Calculated properties

potassium triniobate (Cmcm, No. 63) | PBEsol | V/N: 15.0 Å3/atom [measured: volume = 14.91 Å³/atom (diffraction)]
cubic Cs2KMnF6 | PBE | unit-cell edge length a: 9.202 angstrom [measured: a = 9.067 Å (single crystal, single-crystal X-ray diffraction)]
Na2MoO4 (Fd-3m) | r²SCAN0 | clamped-ion dielectric permittivity ε(∞): 2.67
KEuSiS4 (P21) | LDA (remark: in its own antiferromagnetic order) | magnetization M: 0.00 Bohr magnetons per atom